Simulation summary

1. ordered Sn0.25Ge0.375Si0.375 (space group Cm, No. 8): GFN1-xTB (tight binding) (remark: without LO-TO splitting) highest optical phonon frequency at Γ 426 cm⁻¹
2. TiZr2O6 (space group Immm, No. 71), external pressure of 1.5 GPa: MACE-MPA-0 (machine-learned potential) (remark: without LO-TO splitting) highest optical phonon frequency at Γ 637 cm⁻¹
3. ordered Cs0.5Rb0.5H (space group P4/mmm, No. 123): PBEsol (remark: without LO-TO splitting) highest optical phonon frequency at Γ 717 cm⁻¹
4. Sr4ZrO6 (space group R-3c, No. 167): rigid-ion Morse (force field) (remark: without LO-TO splitting) highest optical phonon frequency at Γ 738 cm⁻¹
5. L10 iron platinum (space group P4/mmm, No. 123): SevenNet-0 (machine-learned potential) (remark: without LO-TO splitting) highest optical phonon frequency at Γ 139 cm⁻¹
6. calcium magnesium silicide (CaMgSi) (space group Pnma, No. 62), +2.4% axial strain along [001] at fixed cross-section: PET-OMat-S+D3(BJ) (machine-learned potential) (remark: without LO-TO splitting) highest optical phonon frequency at Γ 295 cm⁻¹
7. CsCl-type ruthenium monosilicide: LAK (remark: without LO-TO splitting) highest optical phonon frequency at Γ 240 cm⁻¹
8. Au3Sn (space group Fm-3m): r2SCAN (remark: without LO-TO splitting) highest optical phonon frequency at Γ 96 cm⁻¹
9. CuAu-I Al0.5Ga0.5As: GFN1-xTB (tight binding) (remark: without LO-TO splitting) highest optical phonon frequency at Γ 328 cm⁻¹
10. SnGeSe4, sheet: PET-OMAD-S (machine-learned potential) (remark: without LO-TO splitting) highest optical phonon frequency at Γ 271 cm⁻¹
11. In4PAs3 (space group R3m): PET-OMat-S (machine-learned potential) (remark: without LO-TO splitting) highest optical phonon frequency at Γ 293 cm⁻¹
12. CuO (space group P42/mmc), -1% uniaxial strain along [110]: PBE (remark: without LO-TO splitting) highest optical phonon frequency at Γ 516 cm⁻¹; vs lab value: unstrained CuO (monoclinic tenorite, C2/c): highest zone-centre phonon 633.5 cm⁻¹ (powder, in situ Raman)
13. BiTiO3 (space group R-3c, No. 167): MACE-MPA-0 (machine-learned potential) (remark: without LO-TO splitting) highest optical phonon frequency at Γ 522 cm⁻¹
14. aluminum nitride (AlN): PBE (remark: without LO-TO splitting) highest optical phonon frequency at Γ 706 cm⁻¹; vs lab value: AlN (F-43m): highest zone-centre phonon 646 cm⁻¹ (film, infrared spectroscopic ellipsometry)
15. beta-GaAlO3 (space group C2/m, No. 12), under biaxial strain of +1.2% in the (010) plane: PBE (remark: without LO-TO splitting) highest optical phonon frequency at Γ 740 cm⁻¹
16. MgInAlO4 (space group R3m, No. 160): PBEsol (remark: without LO-TO splitting) highest optical phonon frequency at Γ 704 cm⁻¹